Calculated properties

When Ag2HgSiSe4 [I-42m] is calculated with HSE06, the theoretical smallest direct band-gap energy E$_g$,dir is 0.96 eV.

When the (010) surface of CdGaSbS [Pca21] (against: water) is calculated with band alignment (HSE06, as a correction to r2SCAN+rVV10), the HER driving force of conduction-band electrons at pH 7 from HSE06 is 0.24 eV, the band-edge overpotential for oxygen evolution χ(O₂) at pH 7 (HSE06) is -0.06 eV and the HSE06 limiting driving force for water splitting at pH 7 on the most stable surface is -0.06 eV.

When Ne$_{\mathrm{i}}$ in CoAl$_2$ [Fd-3m, #227] is calculated with r²SCAN, the interstitial neon binding energy is -4.82 eV, the V(host + one Ne atom) − V(host) is 17.0 Å^3 and the Δμ$_{tot}$ of the cell upon incorporation of a single Ne atom is 0.00 μB.

When PtSe [P4$_2$/mmc, #131] is calculated with r2SCAN+rVV10, the magnetic moment per atom is 0.0 μ_B/atom.

We ran HSE06 on AgFe8Ga7Te8O48 [P312] and found that its theoretical band gap is 2.4 eV.

We ran HSE06, as a correction to r2SCAN+rVV10 on the (100) surface of CsDyHgTe3 [Cmcm] (against: water) (remark: a learned potential puts a cut that couldn't be used 0.06 J/m² lower; 4f levels left out) and found that its IP (HSE06) is 4.53 eV and its HSE06 electron affinity is 2.84 eV.

We ran r²SCAN on Pd$_3$As [I-4, #82] and found that its density is 10.69 g cm⁻³, its E$_{hull}$ (compound itself excluded from the hull) is -23 meV atom⁻¹, its cohesive energy is 4.16 eV per atom and its D(E$_F$) is 0.38 per eV per atom. In experiments on it, the density is 10.88 g/cm³ (Fe3P type).

When Fe7Al(PO4)8 [P1] is calculated with r2SCAN+U, the average volume per atom is 16 Å3/atom.

When L11 PdPt(01-15) is calculated with r²SCAN, the electron work function is 5.2 eV.

We ran r2SCAN+rVV10 on Zn$_2$VN$_3$(100) [Cmc2$_1$, #36] and found that its ionisation energy is 5.5 eV.

When Ca2GeO4 [Fd-3m] is calculated with r²SCAN, the energy cost of the most favourable interchange of two atoms of different species is 2.62 eV.

When SrTb$_2$Se$_4$ [Pnma, #62] is calculated with HSE06, the average volume per atom is 28 Å3/atom.

We ran HSE06 on Ra$_4$SrHf$_5$O$_{15}$ [R-3m, #166] and found that its theoretical band gap is 5.2 eV.

When V$_{\mathrm{N}}^{×}$ in CsWN$_2$ [Fd-3m, #227] (N-rich) is calculated with r²SCAN, the formation energy E$_f$ is 3.0 eV.

When Co$_3$Ru$_4$(21-37) [R-3m, #166] is calculated with r²SCAN, the electron work function is 4.6 eV.

When V$_{\mathrm{Sr}}^{×}$ in Sr$_2$Rh$_2$Cu [Immm, #71] (Sr-rich) is calculated with r²SCAN, the formation energy E$_f$ is 2.0 eV.

When CaZrNi$_2$As$_2$ [P-3m1, #164] is calculated with r2SCAN+rVV10, the average volume per atom is 17 Å3/atom.

We ran r2SCAN+rVV10 on the (201) surface of Ca2SeS [P-4m2] and found that its surface energy per unit area is 0.7 J m-2.

When CuC3H6S3I [P-1] is calculated with r2SCAN+rVV10, the average volume per atom is 15 Å3/atom. In experiments on it, the volume is 15.49 Å³/atom (293 K, diffraction).

We ran r²SCAN on HfPt$_5$Si [P4/mmm, #123] and found that its bulk modulus B$_0$ is 241 GPa.

When Cd$_2$TeSe(103) [I-42d, #122] is calculated with r²SCAN, the surface energy per unit area is 0.5 J m-2.

We ran HSE06 on Al$_2$Te$_2$Se [Cc, #9] and found that its theoretical band gap is 2.9 eV.

We ran r²SCAN on GdCo$_3$B$_2$(10-11) [P6/mmm, #191] and found that its electron work function is 3.8 eV.

When NiGa$_{15}$Si$_8$Te$_8$ [C2, #5] is calculated with r2SCANh, the maximum magnetic moment on an individual atom is 0.20 μB and the magnetic polarization J is 0.00 T.